Calculated properties

compound  space group  case  observed  functional  remark  result
Cr2Tl  I4/mmm  biaxially strained by +1.5% in the (001) plane  -  PBEsol  without LO-TO splitting  highest phonon wavenumber at q = 0 (without LO–TO splitting) 322 cm⁻¹
FeTi2S3Se  Cm  -  -  vdW-DF-C09  -  DOS within ~0.2 eV of E_F 0.593 states/eV per atom
Sr2RuNbO6  P4/mmm  at 4.5 GPa  -  PBEsol  doubtful  DOS within ~0.2 eV of E_F 0.276 states/eV per atom; spin polarisation of the electronic states near the Fermi level -1.82 %; largest single-site spin moment (m_max) 0.410 μ_B
ordered ZnS0.625Se0.375  P3m1  under uniaxial strain of -1% in the [1-100] direction  -  PBEsol  -  m_h* (harmonic average over directions) 0.395 mₑ; total energy per atom referenced to zero strain 0.616 meV/atom; σ (uniaxial, tension positive) -0.835 GPa
SrCaTi2O6  Cmmm  +2% biaxial strain in the (001) plane  -  RPBE+U  -  computed VBM–CBM gap 2.23 eV
ordered Mg0.8Zn0.2O  C2/m  -  -  r²SCAN  -  m_h* (harmonic average over directions) 1.259 mₑ
Ga4P3N  P-43m  -  -  PBEsol  doubtful  DOS within ~0.2 eV of E_F 0.028 states/eV per atom
GaAl2InO6  R3  strained +0.75% in shear between [1-100] and [0001]  -  r²SCAN  -  total energy per atom referenced to zero strain 0.166 meV/atom; shear stress component 0.747 GPa
defect chalcopyrite CdGa2Te4  -  biaxially strained by -2% in the (100) plane  -  PET-OMAD-S+D3(BJ) (machine-learned potential)  -  total energy per atom referenced to zero strain 4.321 meV/atom; mean in-plane stress σ_∥ (positive = tensile) -1.217 GPa
PtAs2  Pa-3  -  formation enthalpy -175.7 kJ/mol (powder, 298 K, torsion effusion decomposition pressures)  MACE-MPA-0 (machine-learned potential)  doubtful: it includes the strain energy of another functional's geometry  ΔE_f -0.53 eV per atom
NbSeI2  -  atomically thin sheet, biaxial in-plane strain ε = +2.4%  -  PBEsol  -  ionization energy 5.17 eV
Lu2S3  R-3c  +2% uniaxial strain along [11-20], other dimensions held  -  PBEsol  -  average nearest-neighbor distance 2.646 Å; shortest Lu–neighbor distance in the first coordination shell 2.646 Å; maximum first-shell Lu–neighbour separation r_max 2.717 Å